DFT results

With LDA, we obtain for In3AlN2As2 in C2 a formation energy of -0.40 eV atom⁻¹.

Calculations on GeCO4 in P2_1 (on the lattice of SiCO4) with PBEsol yield an average nearest-neighbor distance of 1.499 Å and an average nearest-neighbor distance at the 4-coordinate Ge site of 1.765 Å.

With PBEsol, we obtain for Hf6CoNi3Si6 in Cm (+0.75% biaxial strain in the (001) plane) a cell volume per atom of 15.0 Å³ per atom.

With r2SCAN+rVV10, we obtain for SbNbP2I2 in P-6m2 a calculated band gap of 0.00 eV.

With WC, we obtain for Hg3Sn in C2/m (remark: doubtful) a DOS at the Fermi level of 0.294 states/eV per atom.

Calculations on Pb4SSeTe2 in Pmm2 with r2SCAN yield a cell parameter a of 4.439 Å, a length of lattice vector b of 6.360 Å, a c-axis length of 8.935 Å, a mass per unit volume of 7.867 g/cm3, an average nearest-neighbor distance of 3.067 Å and a d_min(Se–first shell) of 3.038 Å.

Calculations on ZrGe3O8 in C222 with PBEsol (remark: doubtful) yield a reciprocal of the direction-averaged inverse hole effective mass of 2.646 mₑ.

With rSCAN, we obtain for VTeClBr in Imm2 (remark: doubtful: it includes the strain energy of another functional's geometry) a formation energy of -0.92 eV atom⁻¹.

Calculations on W4Mo3 in C2/m with PBEsol yield a cell parameter a of 9.445 Å, a length of lattice vector b of 4.444 Å, a c-axis length of 5.218 Å, a mass per unit volume of 15.59 g/cm3, an average nearest-neighbor distance of 2.722 Å and an interaxial angle β in the conventional cell of 95.69 °.

In the lab, In2O3 (R-3c) shows a volume of 12.61 Å³/atom (diffraction). With PBE, we obtain for diindium trioxide in C2/m a cell volume per atom of 13.8 Å³ per atom.

With PBEsol, we obtain for ZrSn2Si3O12 in P1 an electron effective mass of 0.63 mₑ.

With LDA, we obtain for SrAl4 in I4/mmm a calculated band gap of 0.00 eV.